DFT results

Q: What does a learned potential, on a structure that the potential relaxed and DFT didn't give for LaCoC (P4/mmm)?
A: The volume by a learned potential, on a structure that it relaxed and DFT didn't is 17.51 Å³ per atom, the formation energy by a learned potential, on a structure that it relaxed and DFT didn't is -0.152 eV per atom and the energy above rivals by a learned potential, on a structure that it relaxed and DFT didn't is 88 meV per atom.

Task: estimate the r2SCAN meta-GGA result for YNi9In2 (P4/mbm).
Answer: largest atomic moment 0.64 μB, magnetisation 0.00 T, size of the spin polarisation at Fermi level 0.00 % and lead of parallel spins over the best other order -9 meV per magnetic atom

Q: What does r2SCAN meta-GGA give for FeB2 (Pnma)?
A: The calculated least direct gap is 0.78 eV.

Q: What does r2SCAN meta-GGA give for the (100) surface of CaCuN (P4_2/mmc)?
A: The surface energy is 1.4 J/m2.

Q: What does r2SCAN meta-GGA give for FrK2As (P6_3cm)?
A: The volume is 42 Å³/atom.

Task: estimate the r2SCAN meta-GGA result for SrVO3F (P2_1/c).
Answer: calculated band gap 4.0 eV

Q: What does r2SCAN+U give for Cu3NiO6 (C2)?
A: The calculated band gap is 0.1 eV.

Q: What does HSE06 hybrid DFT give for GeS2 (I4_1)?
A: The volume is 61 Å³/atom.
Experimentally, GeS2 (I-42d) has a volume of 22.88 Å³/atom (diffraction).

Q: What does r2SCAN meta-GGA give for Fe2CoNi (P4/mmm)?
A: The magnetisation μ0M in r2SCAN is 2.18 T.

Task: estimate the r2SCAN+rVV10 result for ScAs3Se6 (R-3m).
Answer: volume 23 Å³/atom

Q: What does GGA-PBEsol give for Ta4Re3C4 (I4/mmm)?
A: The net moment is 0.0 μB/atom.

Q: What does r2SCAN meta-GGA give for Mn4OsIr2Ga (Pmm2)?
A: The net moment is 1.0 μB/atom.

Task: estimate the r2SCAN meta-GGA result for K2NaAlH6 (Fm-3m).
Answer: energy of formation -0.3 eV/atom

Q: What does r2SCAN meta-GGA give for the (111) surface of KNa2P (Fm-3m)?
A: The surface energy is 0.3 J/m2.

Task: estimate the r2SCAN meta-GGA result for HfTcSb (I4/mmm).
Answer: volume 20 Å³/atom

Task: estimate the r2SCAN meta-GGA result for MnPdGe2 (P21/m).
Answer: density 8.11 g/cm³, energy above competing phases 66 meV/atom, cohesive energy 4.01 eV/atom and states at Fermi level 0.35 per eV per atom

Task: estimate the PBEsol+DMFT at 600 K with a fixed double counting result for Ti2Fe3Al (P63/mmc) (double counting: fixed, bands: pbesol, kelvin: 600).
Answer: magnetic ions' share of the states at the poorer edge of the gap by DMFT, taken as 0 if there is no gap or a wide band sets it 0.00 %

Q: What does AMSET (on r2SCAN's bands) give for ZnInPTe (P3m1) (light: sun, lifetime: 1, gap: HSE06, bands: semilocal)?
A: The mobility of electrons in the cell is 1100.0 cm²/(V s) and the mobility of holes in the cell is 165.8 cm²/(V s).

Task: estimate the HSE06 hybrid DFT result for Mg4Si2O7(OH)2·H2O (Cm).
Answer: calculated least direct gap 6.48 eV

Q: What does r2SCAN meta-GGA give for the (111) surface of FeBeSi (P4/nmm) (no spin)?
A: The surface energy is 2.4 J/m2.

Q: What does r2SCAN meta-GGA give for the (210) surface of Ba3SbI3 (Pm-3m)?
A: The surface energy is 0.3 J/m2.

Q: What does HSE06 hybrid DFT give for Zr2PNO5F6 (I4_1md)?
A: The calculated band gap is 2.9 eV.

Task: estimate the vdW-DF3-opt2 result for AgSbTeS (C2/m).
Answer: volume 27 Å³/atom

Task: estimate the G0W0 with spin-orbit coupling result for BiVO4 (Cc).
Answer: calculated band gap 3.7 eV

Task: estimate the r2SCAN meta-GGA result for Na2Ni3Mn2Sn2O10 (P-1).
Answer: volume 11 Å³/atom

Task: estimate the r2SCAN+rVV10 result for Mn2Te2Se (C2/m).
Answer: volume 24 Å³/atom

Q: What does r2SCAN meta-GGA give for La2SiO4 (Pc)?
A: The net moment is 0.0 μB/atom.

Q: What does r2SCAN meta-GGA give for W2FePd (P-1) (remark: the magnetic order is undecided)?
A: The net moment is 0.8 μB/atom.

Task: estimate the r2SCAN meta-GGA result for Ti3Mo (R-3m).
Answer: energy of formation 0.0 eV/atom

Task: estimate the r2SCAN+U result for the (02-21) surface of SrBiMnFeO6 (R3) (remark: may be polar).
Answer: surface energy 1.2 J/m2

Task: estimate the r2SCAN meta-GGA result for GeMo2N4 (Cm).
Answer: volume 11 Å³/atom

Q: What does r2SCAN+rVV10 give for BNO4 (P21)?
A: The volume is 12 Å³/atom.